Simulation summary

Ca2MnO3 (C2/c)
functional: PBEsol+DMFT at 600 K, paramagnetic
largest instantaneous local moment along one axis by DMFT: 4.87 μB
paramagnet's largest lasting local moment along one axis by DMFT: 4.9 μB
gap of the paramagnet by DMFT: 4.6 eV

La2MnAlO6 (Pmc21)
functional: PBEsol+DMFT at 600 K, paramagnetic
largest instantaneous local moment along one axis by DMFT: 3.98 μB
paramagnet's largest lasting local moment along one axis by DMFT: 3.9 μB
gap of the paramagnet by DMFT: 0.0 eV

magnesium chromite (MgCr2O4) (Cmcm, orthorhombic)
functional: PBEsol+DMFT at 600 K, paramagnetic
largest instantaneous local moment along one axis by DMFT: 3.04 μB
paramagnet's largest lasting local moment along one axis by DMFT: 2.9 μB
gap of the paramagnet by DMFT: 2.3 eV
experiment: MgCr2O4 (Fd-3m): optical gap 1.95 eV (nanostructure, diffuse reflectance)

MnNbCl6 (C2/c, monoclinic)
functional: PBEsol+DMFT at 600 K, paramagnetic
largest instantaneous local moment along one axis by DMFT: 4.85 μB
paramagnet's largest lasting local moment along one axis by DMFT: 4.8 μB

Ca2CrSbO6 (P21/m, monoclinic)
functional: PBEsol+DMFT at 600 K, paramagnetic
largest instantaneous local moment along one axis by DMFT: 3.06 μB
paramagnet's largest lasting local moment along one axis by DMFT: 2.9 μB
gap of the paramagnet by DMFT: 1.9 eV

CsFeMo2O8 (P-3m1, trigonal)
functional: PBEsol+DMFT at 600 K, paramagnetic
largest instantaneous local moment along one axis by DMFT: 4.69 μB
paramagnet's largest lasting local moment along one axis by DMFT: 4.7 μB
gap of the paramagnet by DMFT: 3.2 eV

BiMnO(AsO4) (P-1, triclinic)
functional: PBEsol+DMFT at 600 K, paramagnetic
largest instantaneous local moment along one axis by DMFT: 4.87 μB
paramagnet's largest lasting local moment along one axis by DMFT: 4.9 μB

Cs2PbCrCl6 (P4/mnc, tetragonal)
functional: PBEsol+DMFT at 600 K, paramagnetic
largest instantaneous local moment along one axis by DMFT: 3.98 μB
paramagnet's largest lasting local moment along one axis by DMFT: 3.9 μB

manganochromite (manganese chromite)
functional: PBEsol+DMFT at 600 K, paramagnetic
largest instantaneous local moment along one axis by DMFT: 4.83 μB
paramagnet's largest lasting local moment along one axis by DMFT: 4.8 μB
gap of the paramagnet by DMFT: 2.8 eV
experiment: band gap 2.5 eV (single crystal, 10 K, optical conductivity onset from reflectivity)

Pb2MnWO6 (Fm-3m)
functional: PBEsol+DMFT at 600 K, paramagnetic
largest instantaneous local moment along one axis by DMFT: 4.80 μB
paramagnet's largest lasting local moment along one axis by DMFT: 4.8 μB
gap of the paramagnet by DMFT: 2.3 eV

groutite (manganese oxyhydroxide)
functional: PBEsol+DMFT at 600 K, paramagnetic
largest instantaneous local moment along one axis by DMFT: 3.99 μB
paramagnet's largest lasting local moment along one axis by DMFT: 3.9 μB
gap of the paramagnet by DMFT: 2.0 eV

ZnFe5O8 (F-43m, cubic)
functional: PBEsol+DMFT at 600 K, paramagnetic
largest instantaneous local moment along one axis by DMFT: 4.77 μB
paramagnet's largest lasting local moment along one axis by DMFT: 4.7 μB
gap of the paramagnet by DMFT: 3.7 eV

paraelectric hexagonal yttrium manganite
functional: PBEsol+DMFT at 600 K, paramagnetic
largest instantaneous local moment along one axis by DMFT: 4.00 μB
paramagnet's largest lasting local moment along one axis by DMFT: 3.9 μB
gap of the paramagnet by DMFT: 1.3 eV
experiment: YMnO3 (P63cm): optical gap 1.35 eV (powder, absorption edge)

RbK2Mn2F7 (I4/mmm, tetragonal)
functional: PBEsol+DMFT at 600 K, paramagnetic
largest instantaneous local moment along one axis by DMFT: 4.92 μB
paramagnet's largest lasting local moment along one axis by DMFT: 4.9 μB
gap of the paramagnet by DMFT: 6.0 eV

CsMnCl3 (Pm-3m)
functional: PBEsol+DMFT at 600 K, paramagnetic
largest instantaneous local moment along one axis by DMFT: 4.87 μB
paramagnet's largest lasting local moment along one axis by DMFT: 4.9 μB
gap of the paramagnet by DMFT: 4.3 eV

manganese(II) bicarbonate (Mn(HCO3)2) (Pbca, orthorhombic)
functional: PBEsol+DMFT at 600 K, paramagnetic
largest instantaneous local moment along one axis by DMFT: 4.87 μB
paramagnet's largest lasting local moment along one axis by DMFT: 4.9 μB
gap of the paramagnet by DMFT: 4.7 eV